First-principles data

[PBEsol] YBO₃ (yttrium borate) (R-3c, No. 167): bulk modulus = 146 GPa [measured: YBO3 (monoclinic pseudo-vaterite, C2/c): bulk modulus = 164 GPa (high-pressure powder XRD)]
[r2SCAN+D3(BJ)] orthorhombic benzene (C₆H₆), +0.75% biaxial strain in the (010) plane: cell parameter a = 6.649 Å, b lattice parameter = 7.252 Å, lattice parameter c = 9.296 Å, crystallographic density D_x = 1.157 g/cm³, mean nearest-neighbour distance = 1.083 Å, smallest first-neighbour distance of hydrogen = 1.082 Å [measured: C6H6 (Pbca): a = 6.914, b = 7.476, c = 9.563 Å (150 K, diffraction, on the paper's own axes)]
[HSE06] YRuPO (P4/nmm, No. 129), +1% biaxial strain in the (001) plane: theoretical band gap = 0.00 eV
[SevenNet-l3i5 (machine-learned potential)] HgCdSeTe (Pmn2₁, No. 31): bulk modulus = 37 GPa
[r2SCAN] Fe₃Co₂Ni (C2/m, No. 12), at 9 GPa: average DOS within approximately ±0.2 eV of the Fermi level = 0.734 states/eV per atom, spin polarization P close to the Fermi level = -66.56 %, largest local spin magnetic moment μ_spin = 2.719 Bohr magnetons
[HSE06] NbCrN (P4/nmm), +1.6% biaxial strain in the (100) plane, other dimensions held: average DOS within approximately ±0.2 eV of the Fermi level = 0.277 states/eV per atom
[r2SCAN] Sc2AgZn (Pmma): E_f = -0.35 eV atom⁻¹
[r2SCAN] Cu3AsS2Se2 (Fmm2): theoretical band gap = 0.00 eV
[PET-MAD-S 1.6 (machine-learned potential)] Hf₈Zn (I4/mmm, No. 139): volume per atom = 21.2 A^3/atom
[PET-MAD-S 1.6 (machine-learned potential)] SrPdCu4 (P-6m2), -0.75% biaxial strain in the (0001) plane: E(ε) − E(0) = 0.684 meV/atom, average in-plane normal stress (+ tensile, − compressive) = -0.935 GPa
[SevenNet-0 (machine-learned potential)] Zr3TaV8 (R3m): elastic modulus C44 = 13.75 GPa, Poisson's ratio (Hill) = 0.455, longitudinal sound velocity v_l (polycrystalline) = 4.934 km/s, transverse sound velocity v_t of the polycrystalline aggregate = 1.424 km/s, Θ_D (elastic) = 191.1 K
[r2SCAN] Nb5WV4 (P4/mmm): E_f = 0.05 eV atom⁻¹
[PET-OMAD-S (machine-learned potential)] Zr₃AlS (Cmcm, No. 63) (remark: doubtful: it relaxed to a cell whose proportions differ from the given one's by over 8%): E_f = -0.96 eV atom⁻¹
[r2SCAN] GaAlBi2 (Pmm2), -3% biaxial strain in the (001) plane: largest Ga–ligand distance in the first coordination shell = 2.724 Å, out-of-plane strain ε_⊥ for the (001) orientation = 2.825 %
[HSE06] In4Al2Sb3As3 (P-4m2), on the lattice of In4Ga2Sb3As3: theoretical band gap = 0.50 eV
[HSE06] Sc₆Bi₂SbSe₃ (C2/m, No. 12): theoretical band gap = 0.00 eV